Simulation summary

According to MACE-MPA-0 (machine-learned potential), hexagonal TaNbCo3Cu3 (P-6m2) ((11-20) plane strained biaxially by -1.2%) has a volume of 12.4 Å³/atom. At the PBEsol level, orthorhombic Mn2PAs (Pmn2_1) ((001) plane strained biaxially by -3%) (remark: doubtful) shows an energy relative to the unstrained cell of 23.07 meV/atom. At the PBE+D3(BJ) level, wurtzite InP (P63mc) (remark: without LO-TO splitting) shows a highest zone-center phonon of 328 cm-1. Experiment gives InP (zinc blende (B3), F-43m) a highest zone-centre phonon of 306.9 cm⁻¹ (confocal micro-Raman). According to PBEsol, NaCdP (P63mc) has a lowest optical phonon at the zone centre (negative if imaginary) of 32.11 cm⁻¹. At the PBEsol level, Sr2HfRuO6 (C2/m) shows a magnetic moment of 0.20 μB/atom. According to LDA, rhombohedral BeZn3Hg3S7 (R3m) (keeping the BeCd3Hg3S7 lattice) (remark: doubtful: the gap is so narrow that the bands may be crossed or inverted) has a theoretical band gap of 0.10 eV. According to LAK, orthorhombic NbVSiGe (Pmm2) (under an applied pressure of 10 GPa) has a density of states within about 0.2 eV of the Fermi level of 0.384 states/eV per atom. According to r2SCAN, Au2Bi2PNCl2 (R3m) has a density of states within about 0.2 eV of the Fermi level of 0.309 states/eV per atom.